Calculated properties

Task: estimate the r2SCAN result for CoBeP (Pnma).
Answer: volume 10.6 Å³/atom

Task: estimate the PBEsol+DMFT at 600 K result for SrMn2O4 (C2221) (double counting: following, kelvin: 600).
Answer: magnetic ions' share of the states at the poorer edge of the gap by DMFT, taken as 0 if there is no gap or a wide band sets it 66 %

Task: estimate the PBE result for Pd3Pb2S2 (No. 65).
Answer: formation energy -0.30 eV/atom

In the lab, NaMnO2 (C2/m) shows an ordered moment of 2.92 μB (for Mn, neutron powder diffraction).
Task: estimate the HSE06 result for alpha-NaMnO2 (No. 12).
Answer: largest atomic moment 3.29 μB, magnetisation 0.00 T and lead of parallel spins over the best other order -54 meV per magnetic atom